DFT results

ordered Ta0.5Nb0.5As0.5P0.5 (space group Imm2), ε_biax = +1.5% in the (001) plane; WC (remark: doubtful: the average over energy may be far from the value at the Fermi level itself, and can even change the other way); density of states within about 0.2 eV of the Fermi energy: 0.170 states/eV per atom
InAlS3 (space group R32); PBE; density: 3.927 g cm⁻³; average nearest-neighbor distance ⟨d_NN⟩: 2.473 Å; unit-cell edge length a: 6.386 Å; cell parameter along the c axis: 17.09 Å; average distance from the S site to its first coordination shell: 2.493 Å
4H-SiC (space group P6_3mc), under biaxial strain of +4.5% in the (0001) plane, other dimensions fixed; revPBE; energy difference ΔE with respect to the unstrained lattice: 67.53 meV/atom; average in-plane stress (tensile positive): 21.01 GPa
In3Al3P5As (space group Pmm2); MACE-MPA-0 (machine-learned potential); Voigt–Reuss–Hill shear modulus: 36.70 GPa; Hill-averaged Young's modulus: 95.75 GPa; isotropic Poisson ratio (VRH): 0.305; Vickers hardness H_V from an empirical formula: 5.541 GPa; polycrystalline longitudinal elastic wave velocity v_l: 5.865 km s⁻¹; shear sound speed (polycrystalline): 3.109 km s⁻¹
ZrNbO4 (space group C2/m); PBEsol; density of states within about 0.4 eV of the Fermi energy: 0.139 states/eV per atom
ordered Hf0.5Ti0.5N (space group P3m1), +0.5% axial strain in the [1-100] direction; PBEsol; unit-cell edge length a: 3.105 Å; cell parameter along the c axis: 14.97 Å; density: 10.16 g cm⁻³; average nearest-neighbor distance ⟨d_NN⟩: 2.167 Å; d_min(N–first shell): 2.125 Å; first-shell N bond distance (max.): 2.237 Å
IrAgCuAl9 (space group P4mm), ε_biax = +2.25% in the (001) plane; PBEsol; lattice strain Δd/d_0 of the (001) planes: -1.959 %
ordered Sn0.4Si0.6 (space group R-3m); PBE; V/N: 27 Å^3/atom
HfPtS4 (space group P2/m); LDA; calculated band gap: 0.5 eV
La3BiAl2O9 (space group P4/mmm); PBE (remark: doubtful); density of states within about 0.4 eV of the Fermi energy: 0.116 states/eV per atom
CrGaS2Br2, 2D sheet; PBEsol+U; maximum local spin moment: 3.242 μB
fcc Ag; RPBE; isotropic Poisson ratio (VRH): 0.354; polycrystalline longitudinal elastic wave velocity v_l: 3.304 km s⁻¹; shear sound speed (polycrystalline): 1.569 km s⁻¹; Debye temperature from elastic constants: 198.0 K [experiment: Poisson's ratio = 0.367 (isotropic), longitudinal speed of sound = 3704 m/s (293 K), transverse speed of sound = 1610 m/s (298 K), Debye temperature = 212 K (fcc, at T near the Debye temperature, x-ray diffraction)]
Na3V6N11 (space group P4bm), at 5 GPa; PBEsol; change in cell volume: -9.115 %
Ga2Al4As3Sb3 (space group Cm), ε_biax = +1.5% in the (100) plane; PBE+D3(BJ); calculated band gap: 0.4 eV
BCT-ZnO, at 6 GPa; PBEsol; change in cell volume: -4.283 %
YGaAl2N4 (space group C2/m), -1% axial strain in the [100] direction; LDA; harmonic mean of the directional hole effective masses: 0.456 m_e; energy difference ΔE with respect to the unstrained lattice: 1.335 meV/atom; σ_uniaxial (tensile > 0): -4.289 GPa
Y3Sc2AlN6 (space group Cm); PBEsol; V/N: 12 Å^3/atom
In (space group Im-3m), -2% axial strain in the [111] direction; PBEsol; V/N: 26 Å^3/atom [experiment: unstrained In (I4/mmm): volume = 26.02 Å³/atom (diffraction)]
open-framework Si (Si24) (space group Cmcm); MACE-MPA-0 (machine-learned potential); shear sound speed (polycrystalline): 4.380 km s⁻¹; Debye temperature from elastic constants: 519.6 K [experiment: Si (Fd-3m): transverse speed of sound = 5.35 km/s (298 K, isotropic average from elastic moduli); Si (diamond, Fd-3m): Debye temperature = 658 K]
ordered W0.5Mo0.5N (space group P6_3/mmc), ε_biax = +3% in the (0001) plane; rSCAN; density of states within about 0.2 eV of the Fermi energy: 0.371 states/eV per atom
Sr2HfZrO6 (space group I4/m); PBE (remark: doubtful: it includes the strain energy of another functional's geometry); formation enthalpy: -3.3 eV/atom
CaMg4Ta (space group P-6m2); LAK (remark: doubtful: it includes the strain energy of another functional's geometry); formation enthalpy: 0.3 eV/atom
Al2Co (space group P4/mmm); LDA; compression modulus: 141 GPa
LaFe3CoB (space group P6/mmm); PBE; unit-cell edge length a: 5.168 Å; cell parameter along the c axis: 7.038 Å